Computed values

Crystal, Space group, experimental value, Method, Volume [Å³/atom]
Sc3NiZn2, No. 65, -, MACE-MPA-0 (machine-learned potential), 17.7
CdHgMgO3, No. 9, -, MACE-MPA-0 (machine-learned potential), 15.7
Zr3In2Ga, No. 123, -, PET-OMAD-S (machine-learned potential), 20.2
ZrTiAg8, C2/m, -, r²SCAN, 17.6
Au4In5Sn3, No. 121, -, HSE12s, 24.3
Pd3NiGe8, No. 5, -, PBEsol, 16.5
Ba4SnPbBi5, No. 6, -, LDA, 36.2
ordered Mg0.4Zn0.4Cd0.2O, No. 44, -, SevenNet-0 (machine-learned potential), 13.2
PtTa2Se6, No. 12, -, rVV10, 23.1
ordered In0.25Al0.75As0.5P0.5, No. 25, -, HSE06, 22.8
Sc4InBiN2, No. 187, -, PET-MAD-S 1.6 (machine-learned potential), 17.3
Fe5Ag4Ni, No. 47, -, PET-OMat-S (machine-learned potential), 14.3
LaYN2, No. 123, -, WC, 16.3
KN3, No. 166, KN3 (I4/mcm): volume 16.62 Å³/atom (diffraction), PBEsol, 19.8
CoNi4Al3, No. 65, -, SevenNet-0 (machine-learned potential), 11.7
Ti2Co3Ga, P-3m1, -, PBEsol, 12.2
Pd6AgAl2, Fmmm, -, SCAN+rVV10, 14.5
PuI3, Cmcm, -, r²SCAN+D3(BJ), 37.5
AgCd2AlS4, Ama2, -, PBEsol, 22.8
In3Au2Sb5, No. 12, -, r²SCAN, 26.1
La4PdPt3Ge4N4, No. 121, -, PET-OMat-S (machine-learned potential), 17.8
ordered Ca3Sn0.25Si0.75O, No. 6, -, PBEsol, 20.7
VW2Si6, No. 71, -, PET-OMat-S (machine-learned potential), 13.4
CsZnTlF4, Fmm2, -, r²SCAN, 18.2